Simulation summary

compound, space group, case, theory, result, observed
Fe5IrSi2, P-4m2, (111) surface, r2SCAN, surface energy σ 2.23 J m-2, -
Y2HfN2, R-3m, -, PBEsol, mass density 7.86 g/cm3; energy above the convex hull of competing phases 71 meV per atom; DOS at the Fermi level 0.29 per eV per atom, -
BaAg2GeS4, I-42m, -, r2SCAN, mass density 4.85 g/cm3; energy above the convex hull of competing phases -33 meV per atom; atomisation energy per atom 3.87 eV/atom, "density = 4.93 g/cm³ (tetragonal, calculated from X-ray cell)"
NaLaNb4O12, "I4/mmm, No. 139", -, r2SCAN+rVV10, magnetic moment per atom 0.00 μB per atom, -
Cd4TeSeS2, I-42m, -, r2SCAN's bands fitted to HSE06's (with spin-orbit coupling), HSE06+SOC band gap of the bands used 1.44 eV, -
Cd5Te4Se, P3m1, -, HSE06, theoretical Eg (direct) 1.17 eV, "Cd5Te4Se (alloy, F-43m): band gap = 1.43 eV (photoluminescence)"
Ba3Nb4O12, Im-3m, -, r2SCAN, formation energy per atom -3.11 eV/atom, -
ordered CdTe0.75Se0.25, "I-42m, No. 121", "bands: hse06, direction: fastest, kelvin: 300, field: 100, length: 50", ensemble Monte Carlo (on r2SCAN's valleys corrected by HSE06), peak electron drift velocity 1.59 10⁷ cm/s; electric field to reach 90% of the maximum electron drift velocity 11 kV/cm; electric field at peak electron drift velocity 15 kV/cm; drop in electron drift velocity from its peak to its value at twice the peak field 32 %; electron vd (100 kV/cm) 0.51 10⁷ cm/s; average electron energy at 100 kV/cm 1.336 eV, -